Crystal & Symmetry & System & Method & Remark & Result & lab value \\
\hline
Ti4C3 & C2/m & - & r2SCAN, from the Fermi surface & - & average plasma frequency 3.18 eV & - \\
α-Fe$_{6}$Ga$_{5}$ & - & (11-1) surface plane & DFT (r2SCAN) & - & E$_{surf}$ 1.71 J m⁻² & - \\
monoclinic CoTi$_{2}$O$_{2}$(PO$_{4}$)$_{2}$ & #14 & - & r2SCAN+U & without scattering by spins & κ$_{L}$ along a at 300 K (BTE, r2SCAN+U) 5.11 W/mK; b-axis lattice thermal conductivity κ$_{l}$ at T = 300 K from Boltzmann transport theory at the r²SCAN+U level 4.18 W/mK; lattice thermal conductivity along the c axis at 300 K (BTE, r2SCAN+U) 4.55 W/mK; lattice thermal conductivity along the most conductive direction at 300 K (BTE, r2SCAN+U) 5.53 W/mK; average κ$_{L}$ at 300 K without isotope scattering (r2SCAN+U, phonon BTE) 4.75 W/mK & - \\
orthorhombic inverse perovskite Sr$_{3}$SiO & - & (121) surface plane & DFT (r2SCAN) & - & E$_{surf}$ 0.70 J m⁻² & - \\
Ti5CoSb2 & I4/mcm & - & DFT (r2SCAN) & - & theoretical density 6.50 g cm⁻³; energy relative to competing phases 40 meV per atom; cohesive energy 4.63 eV atom⁻¹; density of states at the Fermi energy 0.94 per eV per atom & - \\
monoclinic Ag$_{2}$CdSnSe$_{3}$S & #7 & - & r2SCAN+rVV10 & - & atomic volume 26.7 A^3/atom & - \\
10H-carborundum & #156 & - & hybrid DFT (HSE06) & - & atomic volume 10.3 A^3/atom & volume 10.34 Å³/atom (diffraction) \\
hexagonal tantalum digermanide & #180 & - & DFT (r2SCAN) & - & spin polarization of the current (negative for minority spin) 0.00 %; smallest principal value of the plasma frequency tensor 3.82 eV; plasma frequency maximized over polarization directions 3.88 eV; resistivity scaling figure of merit ρ$_{0}$ × λ 17.4 10⁻¹⁶ Ω m²; resistivity × electron MFP, best axis 16.4 10⁻¹⁶ Ω m²; product of bulk resistivity and mean free path along the least favourable axis 19.8 10⁻¹⁶ Ω m² & - \\
Ag2CdSiTeS3 & Cm & - & B3LYP & - & heat of formation -0.50 eV atom⁻¹ & - \\
tetragonal Ti$_{5}$Re$_{4}$Cu & #123 & - & Meep, on r2SCAN & - & extinction ratio of the wire grid at 365 nm 49.0 dB; wire grid polarizer transmission (365 nm) 60 % & - \\
orthorhombic barium metaantimonate & #63 & - & hybrid DFT (HSE06) & - & calculated E$_{g}$ 3.40 eV & - \\
orthorhombic MgRhP & #62 & - & r2SCAN+rVV10 & - & magnetization M 0.00 μB/atom & - \\